* GaInSc2O6 [R3], 67% unlike-species pairs, R3 ordering: B3LYP (remark: doubtful: it includes the strain energy of another functional's geometry) energy relative to the R-3 order with 67% unlike pairs -7.668 meV/atom
* InBN2 [P3m1], at the lattice parameters of GaBN2: DFT-r2SCAN computed band gap 1.9 eV
* Pb3SeO6 [R-3]: SevenNet-l3i5 (machine-learned potential) elastic constant C44 26.12 GPa, Poisson's ratio (Hill average) 0.346, longitudinal speed of sound in a polycrystal 3.411 km/s, transverse speed of sound in a polycrystal 1.655 km/s, elastic Debye temperature 224.1 K
* Cr2B [I4/mcm]: DFT-PBEsol lattice constant a 5.083 Å, lattice constant c 4.233 Å, density 6.970 g/cm³, mean distance to the nearest neighbour 2.154 Å [expt.: a = 5.18, c = 4.316 Å (CuAl2 type), density = 6.53 g/cm³ (tetragonal)]
* MoFe2Te6 [C2/m]: r²SCAN+rVV10 (remark: doubtful: the cells may differ in a second way, such as a distortion that only some of them made, so their differences needn't come from the stated change) energy of formation 0.0 eV per atom
* Ni3Pd2Co3 [P3m1]: HSE03 net moment 1.1 μB per atom
* rock-salt TaN, at 2.5 gigapascals: optB88-vdW volume 11 Å³ per atom [expt.: TaN (P6/mmm) at ambient pressure: volume = 11.31 Å³/atom (diffraction)]
* Ti4Sn3SrO12 [Amm2], at 8 gigapascals: DFT-r2SCAN computed smallest direct gap 1.149 eV
* Ti2ZrHfO8 [Cm], under biaxial strain of -2.4% in the (001) plane, other dimensions fixed: DFT-HSE06 computed band gap 4.4 eV
* Pt3Ti3GeSi2 [Imm2]: SevenNet-0 (machine-learned potential) energy of formation -0.9 eV per atom
* NiWSe4 [P2/c], +0.75% uniaxial strain along [100]: SevenNet-l3i5 (machine-learned potential) energy relative to the unstrained cell 0.193 meV/atom, uniaxial stress, positive in tension 0.430 GPa
* Ni5Ir [P-62m]: DFT-PBEsol (remark: doubtful) magnetocrystalline anisotropy (positive for an easy axis) 0.392 meV/atom, magnetocrystalline anisotropy per volume (positive for an easy axis) 5.647 MJ/m³, orbital moment of the most magnetic element -0.006 μB
* Cr2V5Hf [I4/mmm]: SevenNet-l3i5 (machine-learned potential) elastic constant C44 30.59 GPa, Poisson's ratio (Hill average) 0.405, longitudinal speed of sound in a polycrystal 5.311 km/s, transverse speed of sound in a polycrystal 2.121 km/s, elastic Debye temperature 297.0 K
* Ni14PtFe [Amm2], -0.75% (100) biaxial strain: DFT-PBEsol longest distance from Fe to its first shell of neighbours 2.507 Å, strain normal to the (100) plane 0.493 %
* Al2CoPt2 [I4/mmm], at the lattice parameters of Ru2CoAl2: DFT-HSE06 net moment 0.5 μB per atom
* Pt2MoS6 [C2/m]: r²SCAN+rVV10 mean distance from the Mo site to its 6 nearest neighbours 2.461 Å
* C36H30N4 [P-1]: non-SCC DFTB+LJ (tight binding) computed band gap 1.4 eV
* ordered Hg0.75Zn0.25S [Amm2], Ima2 ordered phase: DFT-HSE06 energy relative to the P-43m order 10.12 meV/atom
* Al3Se3S [R-3m]: DFT-r2SCAN volume 21 Å³ per atom
* BiMnLi [P4/nmm]: DFT-r2SCAN mean electron mass 0.60 electron masses
* ordered PtSe1.8Te0.2 [Cm]: rev-vdW-DF2 volume 21 Å³ per atom
* Bi4Cu2Mg2Ba3 [P-3m1], +2% (0001) biaxial strain: SevenNet-l3i5+D3(BJ) (machine-learned potential) volume 32 Å³ per atom
* Bi2Mg2SrO8 [R-3]: AM05 mean electron mass 0.30 electron masses
* AuVTi2 [Ama2]: PET-OMat-S (machine-learned potential) elastic Debye temperature 366.0 K